First-principles data

| Compound | Symmetry | System | Theory | Remark | Valence band maximum below the vacuum level [eV] | experiment |
|---|---|---|---|---|---|---|
| HfZrO4 | P21/c | (001) surface, 8.0 Å film | vdW-DF2 | - | 6.49 | - |
| ordered Al₀.₂₅Ga₀.₇₅Se₀.₅S₀.₅ | - | sheet | PBE+D3(BJ) | doubtful | 5.73 | - |
| θ-aluminium oxide (100) surface | C2/m | 11.5 Å thin film | PBEsol | - | 6.98 | - |
| α-cristobalite SiO2 | P41212 | (001) surface, 7.1 Å film | PBE0@PBE | - | 9.92 | SiO2 (amorphous): ionisation energy = 9.4 eV |
| trigonal B₃AlN₄ (112̄0) surface | P3m1 | 5.4 Å thin film | HSE06@PBE | - | 6.38 | - |
| Hg2SeTe | P3m1 | (11-20) surface, 4.6 Å film | HSE06 | - | 5.85 | - |
| H₂Al₂SO₃ | - | V_{S}× in a sheet, cell size N_atoms = 32 | PBE+D3(BJ) | doubtful | 4.26 | - |
| Bi2Sb2Se3Te3 | Pm | sheet, 2 layers | r2SCAN+D3(BJ) | doubtful | 4.78 | - |
| hexagonal Li3P | P63/mmc | (10-10) surface, 14.6 Å film | HSE06 | - | 4.17 | - |
| trigonal SrAl₂Si₂ (112̄0) surface | P3̄m1 | 12.5 Å thin film | WC | - | 3.52 | - |
| BiAuO3 | Ama2 | (010) surface, 6.6 Å film | PBEsol | - | 5.46 | - |
| HfGeTe4 | Cmc21 | (110) surface, 3.8 Å film | r2SCAN | - | 5.24 | - |
| Ge2N2O | Cc | (010) surface, 5.4 Å film | HSE06@PBE | - | 7.81 | - |
| rock-salt strontium sulphide (110) surface | - | 10.7 Å thin film | PBE | - | 4.03 | - |
| rhombohedral GaInO₃ (112̄0) surface | R3c | 5.3 Å thin film | HSE06@PBE | - | 7.97 | - |
| trigonal Al₂NP (112̄0) surface | P3m1 | 7.0 Å thin film | LDA | - | 5.40 | - |
| delta-GaSe | P63mc | sheet, 3 layers | PBEsol+D3(BJ) | - | 5.33 | GaSe (P-6m2): ionisation energy = 5.4 eV (ultraviolet photoemission in ultrahigh vacuum) |
| ordered Sn₀.₅Ge₀.₅O₂ | - | (100) film, approximately 10 Å in thickness, {110}-oriented with respect to the parent tetragonal axes | PBEsol | - | 7.77 | - |
| rhombohedral ordered InP₀.₄As₀.₂Sb₀.₄ (112̄0) surface | R3m | 6.5 Å thin film | PBEsol | - | 4.91 | - |
| Ga2Al3Sb5 | Cm | (010) surface, 4.4 Å film | PBE+D3(BJ) | - | 5.11 | - |
| KO₄Cl | - | (001) film, t ≈ 7 Å, outermost O atoms replaced with Se | RPBE | - | 5.65 | - |
| Bi2Te3 | - | neutral Te vacancy (3-fold site) in a sheet, 35-atom cell | PBE | - | 4.87 | - |
| trigonal ordered In₀.₂₅Ga₀.₂₅Al₀.₅N (112̄0) surface | P3m1 | 6.5 Å thin film | PBEsol | - | 5.56 | - |
| orthorhombic ordered PbS₀.₆Se₀.₄ (010) surface | Immm | 9.2 Å thin film | r2SCAN | - | 4.61 | - |